Q: What does DFT-PBEsol give for MgO₈W₂Zn (space group P2) ((001) biaxial strain, ε = -2%) (remark: doubtful)?
A: The m_h* (harmonic average over directions) is 2.181 m_0.

Q: What does DFT-PBEsol give for AlGa₃P₄ (space group P3m1)?
A: The m_h* (harmonic average over directions) is 0.286 m_0.

Task: estimate the DFT (LDA) result for O₆PbSrZr₂ (space group Pmm2) (remark: doubtful).
Answer: m_h* (harmonic average over directions) 1.874 m_0

Task: estimate the WC result for rhombohedral Al₄C₃ ((0001) biaxial strain, ε = +3%).
Answer: m_h* (harmonic average over directions) 0.687 m_0

Task: estimate the DFT-PBEsol result for Ag₅F₁₃Ti₂ (space group C2/m) ((001) biaxial strain, ε = +1.5%) (remark: doubtful).
Answer: m_h* (harmonic average over directions) 4.865 m_0

Q: What does DFT-PBEsol give for BInN₂ (space group P4̄m2)?
A: The m_h* (harmonic average over directions) is 0.302 m_0.

Q: What does DFT-PBEsol give for Hf3Zr3N4O6 (space group Cm) (+1.5% shear strain between [001] and [100]) (remark: doubtful)?
A: The m_h* (harmonic average over directions) is 1.353 m_0.

Task: estimate the DFT-PBEsol result for CsCdBr3 (space group P63/mmc) (+1% uniaxial strain along [0001], other dimensions held) (remark: doubtful).
Answer: m_h* (harmonic average over directions) 0.930 m_0

Q: What does DFT (LDA) give for wurtzite CdS?
A: The m_h* (harmonic average over directions) is 0.284 m_0.
Experimentally, CdS (P63mc) has a hole mass of 0.8 m_e (density-of-states).

Q: What does DFT-PBEsol give for ZnSiO3 (space group Cm) (+1% biaxial strain in the (001) plane) (remark: doubtful)?
A: The m_h* (harmonic average over directions) is 1.447 m_0.

Q: What does DFT-PBE give for O₆SnSr₂Ti (space group Fm3̄m)?
A: The m_h* (harmonic average over directions) is 1.131 m_0.

Task: estimate the DFT (LDA) result for MgZnSe2 (space group Cm) (+1.2% uniaxial strain along [001]).
Answer: m_h* (harmonic average over directions) 0.340 m_0

Q: What does revTPSS give for MgCd2O3 (space group P3m1) (remark: doubtful: the gap is so narrow that the bands may be inverted)?
A: The m_h* (harmonic average over directions) is 0.237 m_0.

Q: What does DFT-PBEsol give for O₅SnW (space group Pm) (+3.6% strain along [001], no Poisson relaxation) (remark: doubtful)?
A: The m_h* (harmonic average over directions) is 2.086 m_0 and the strain energy is 8.296 meV atom⁻¹.

Task: estimate the DFT-PBE result for anti-Ruddlesden-Popper OSb₂Sr₄ (space group I4/mmm).
Answer: m_h* (harmonic average over directions) 0.272 m_0, Voigt–Reuss–Hill shear modulus 27.71 GPa, E_Hill 67.93 GPa, elastic stiffness constant C11 85.87 GPa and elastic stiffness constant C12 19.73 GPa

Q: What does LAK give for MgO₄S (space group Cmcm) ((001) in-plane biaxial strain of -1.5%, no out-of-plane cell relaxation)?
A: The m_h* (harmonic average over directions) is 2.003 m_0.

Q: What does rev-vdW-DF2 give for Ge₄N₈PbSi (space group C2/m)?
A: The m_h* (harmonic average over directions) is 0.843 m_0.

Task: estimate the LAK result for Ba₂HfO₆Zr (space group P4/mmm) (remark: doubtful).
Answer: m_h* (harmonic average over directions) 1.221 m_0

Task: estimate the GLLB-SC result for AlGaSb₂ (space group P3m1).
Answer: m_h* (harmonic average over directions) 0.131 m_0

Q: What does optB88-vdW give for MoSe₆Te₂W₃ (space group Pmm2) (+5.4% shear deformation between [010] and [001])?
A: The m_h* (harmonic average over directions) is 0.981 m_0.

Task: estimate the BLYP result for cubic AgCl₆Cs₂Sb (+5.4% shear deformation between [110] and [001]) (remark: doubtful).
Answer: m_h* (harmonic average over directions) 0.493 m_0

Q: What does DFT-r2SCAN give for Al₂InN₃ (space group Cmc2₁) ((001) in-plane biaxial strain of +2%, no out-of-plane cell relaxation)?
A: The m_h* (harmonic average over directions) is 0.611 m_0, the strain energy is 12.84 meV atom⁻¹ and the mean in-plane normal stress in the tension-positive convention is 8.592 GPa.

Q: What does SCAN give for pyrophanite (MnTiO3) (space group R-3) (+1% uniaxial strain along [0001])?
A: The m_h* (harmonic average over directions) is 2.504 m_0 and the maximum site-projected spin moment is 4.410 μB.
Measurements on unstrained MnTiO3 (R-3) find an ordered moment of 4.529 μB (for Mn, 5 K, neutron powder diffraction).

Task: estimate the AM05 result for GeO₄Si (space group P4̄2₁m) ((100) biaxial strain, ε = +2.4%).
Answer: m_h* (harmonic average over directions) 1.407 m_0